DFT results

[r2SCAN+D3(BJ)] C12H16CdN2S8 in C2/m, (010)-plane biaxial strain: +0.8%: volume = 14 Å³/atom
[PET-OMat-S (machine-learned potential)] Mo3InO9 in P6mm, +3.6% uniaxial strain along [0001]: volume = 15 Å³/atom
[PBEsol] Ni4Al in I4/m: volume = 11 Å³/atom
[PBEsol] In7N2P2Sb3 in R3m: volume = 26 Å³/atom
[r2SCAN+D3(BJ)] ordered Ga0.5Al0.5Se0.75S0.25 in P3m1, at 1 gigapascals: volume = 23 Å³/atom
[PET-OMAD-S (machine-learned potential)] PbZn7O8 in P3m1, (0001)-plane biaxial strain: +4.5%: volume = 13 Å³/atom
[r2SCAN+D3(BJ)] P4SeO7 in P-1: volume = 15 Å³/atom
[r2SCAN] Cu3AsS4 in P-43m, (111)-plane biaxial strain: +2%: volume = 19 Å³/atom; vs expt.: unstrained Cu3AsS4 (Pmn21): volume 18.37 Å³/atom (diffraction)
[r2SCAN] HgBe2Te3 in Imm2: volume = 26 Å³/atom
[PBEsol] Ru4Cu3Al3 in Cm, (001)-plane biaxial strain: -0.8%: volume = 13 Å³/atom
[PBEsol] Fe4IrNiGe2 in P-4m2: volume = 12 Å³/atom
[PET-MAD-S 1.6+D3(BJ) (machine-learned potential)] LiHgPS4 in I-4: volume = 23 Å³/atom